CsB5O6(OH)4·2H2O (C2/c): theory against experiment

Volume
- lab: 11.28 Å³/atom (diffraction)
- calculated, r2SCAN+rVV10: 10.63 Å³/atom